Computed values

In2N4ScY (I-4m2) by HSE06 -> calculated lowest direct band-gap energy E_dir 2.430 eV, median of the optical transition energies 6.562 eV
Ge13Si2Sn (P3m1) by HSE06 -> calculated lowest direct band-gap energy E_dir 0.238 eV
Pb2SSe, two-dimensional structure, +1.6% biaxial strain in its plane by HSEsol -> calculated lowest direct band-gap energy E_dir 1.924 eV
tin monotelluride (Pnma), +2.4% biaxial strain in the (100) plane, other dimensions held by HSE06 -> calculated lowest direct band-gap energy E_dir 1.020 eV [lab value: unstrained SnTe (NaCl type, Fm-3m): band gap 0.18 eV (at L)]
Mo2O8PbSr (I-4) by LDA (VWN) -> calculated lowest direct band-gap energy E_dir 3.474 eV
Ba6SSe3Te2 (C2/m) by CAM-B3LYP -> calculated lowest direct band-gap energy E_dir 5.603 eV
Mg5S3Se2 (Immm) by HSE06 -> calculated lowest direct band-gap energy E_dir 2.890 eV, orientationally averaged effective hole mass (harmonic average) 0.554 m_0
Sr2SeTe (P4/nmm) by HSE06 -> calculated lowest direct band-gap energy E_dir 2.533 eV, orientationally averaged effective hole mass (harmonic average) 0.619 m_0
BaCsP (F-43m) by RS-DDH -> calculated lowest direct band-gap energy E_dir 1.780 eV, median of the optical transition energies 4.213 eV
AsCsO4Rb2 (I-42m) by r2SCANh -> calculated lowest direct band-gap energy E_dir 4.775 eV
Cd3Hg4STe6 (R3m) by HSE06 -> calculated lowest direct band-gap energy E_dir 0.418 eV
Na2ZnSnSe4 (I-42m), at 4 GPa by HSE06 -> calculated lowest direct band-gap energy E_dir 2.706 eV, orientationally averaged effective hole mass (harmonic average) 0.549 m_0
C6H16O14 (P-1), -1.5% biaxial strain in the (001) plane, other dimensions held by HSE06+D3(BJ) -> calculated lowest direct band-gap energy E_dir 7.094 eV, orientationally averaged effective hole mass (harmonic average) 1.698 m_0
diindium tritelluride (Cmc21) by r2SCAN+rVV10 -> calculated lowest direct band-gap energy E_dir 0.738 eV [lab value: In2Te3 (F-43m): smallest direct gap 1.14 eV (298 K)]
In2SSe2 (R3m), on the lattice of Sb2SSe2 by evGW@r2SCAN -> calculated lowest direct band-gap energy E_dir 1.421 eV
brownmillerite-type C2A, at 8 GPa by HSE06 -> calculated lowest direct band-gap energy E_dir 5.532 eV
chalcopyrite AGS (I-42d) by r2SCAN0 -> calculated lowest direct band-gap energy E_dir 3.207 eV, median of the optical transition energies 8.053 eV [lab value: band gap 2.7 eV (77 K, photoluminescence excitation)]
ThS2 (P4/nmm) by HSE06 -> calculated lowest direct band-gap energy E_dir 1.528 eV
N9Sb (R-3) by vdW-DF3-opt1 -> calculated lowest direct band-gap energy E_dir 2.964 eV
C6H4N2Se (P21/c), at 3 GPa by HSE06+D3(BJ) -> calculated lowest direct band-gap energy E_dir 4.050 eV
C18H4F4N4S4 (P-1), at 4.5 GPa by r2SCAN+D3(BJ) -> calculated lowest direct band-gap energy E_dir 1.360 eV
AsGaIn5Sb5 (P3m1), +0.75% biaxial strain in the (0001) plane by HSE12 -> calculated lowest direct band-gap energy E_dir 0.164 eV
CS14 (R-3m), at 0.5 GPa by r2SCANh -> calculated lowest direct band-gap energy E_dir 3.526 eV
tetrafluorosilane (C2/c) by GW (G0W0@r2SCAN) -> calculated lowest direct band-gap energy E_dir 13.21 eV
AgCuO4Sc2 (C2/m), at 3 GPa by PBEsol -> calculated lowest direct band-gap energy E_dir 2.429 eV
HfO6Ti2 (C2/m) by HSE06 -> calculated lowest direct band-gap energy E_dir 4.857 eV
AgHBr2 (I4/mcm) by HSE06 -> calculated lowest direct band-gap energy E_dir 2.879 eV
anti-Ruddlesden–Popper Bi2Ca4O by PBEsol -> calculated lowest direct band-gap energy E_dir 1.060 eV
corundum-type indium sesquioxide (R-3c), +1.5% shear strain between [0001] and [1-100] by GLLB-SC -> calculated lowest direct band-gap energy E_dir 2.995 eV [lab value: unstrained In2O3 (Ia-3): band gap 2.6 eV]
Br2Cl2Rb2Zn (I4/mmm) by DD-r2SCANH -> calculated lowest direct band-gap energy E_dir 5.879 eV
C6H8N3O5Re (P-1), at 4 GPa by DD-r2SCANH -> calculated lowest direct band-gap energy E_dir 5.419 eV
BaO12Sr3Ti4 (Amm2), on the lattice of BaSr3Zr4O12 by PBEsol -> calculated lowest direct band-gap energy E_dir 1.823 eV [lab value: Ba0.25Sr0.75TiO3 (alloy, Pm-3m): band gap 3.4 eV (film, UV-vis spectrophotometry)]